First-principles data

AM05 run on Au3Ag2, thin film exposing the (001) face, about 7 Å thick ({110} on the underlying cubic axes), with Cd for the outermost Ag (remark: doubtful) finished: vacuum work function = 4.0 eV
GGA-PBEsol run on Ni2Cu3 (space group I4/mmm), (110) surface, 3.5 Å film finished: vacuum work function = 5.0 eV
GGA-PBEsol run on TiAsTe(1 0 0) slab (space group Immm, orthorhombic), 5.3 Å film finished: vacuum work function = 4.3 eV
GGA-PBE run on Sn2Si2S4TeSe3, two-dimensional (2D) nanosheet (remark: doubtful) finished: vacuum work function = 5.2 eV
GGA-PBEsol run on face-centered cubic La(3 1 1) slab, 10.8 Å film finished: vacuum work function = 3.0 eV [observed: La (P63/mmc): work function = 3.5 eV (photoelectric measurement)]
RPBE run on In2NSb (space group R3m), (11-20) surface, 7.8 Å film finished: vacuum work function = 3.9 eV
MS2 run on hexagonal WSi2 (space group P6222), (0001) surface, 6.6 Å film finished: vacuum work function = 4.4 eV [observed: WSi2 (I4/mmm): work function = 4.7 eV (300 K)]
r²SCAN run on epsilon-HfH2(1 0 0) slab, 5.2 Å film finished: vacuum work function = 2.6 eV
GGA-PBEsol run on ZrPI, Te on the I site in a sheet, 25% Te (remark: doubtful) finished: vacuum work function = 6.2 eV
GGA-PBEsol run on TiCd (space group P4/nmm), (100) surface, 7.2 Å film finished: vacuum work function = 3.8 eV
PBE+D3(BJ) run on body-centered tetragonal In(0 0 1) slab, 4.3 Å film finished: vacuum work function = 3.9 eV [observed: In (I4/mmm): work function = 4.2 eV (clean surface in vacuum)]
GGA-PBE run on Ag(1 1 1) slab (space group Fm-3m, cubic), 12.0 Å film finished: vacuum work function = 4.5 eV [observed: work function = 4.5 eV (single crystal, (111) face, 298 K, UPS secondary electron cutoff)]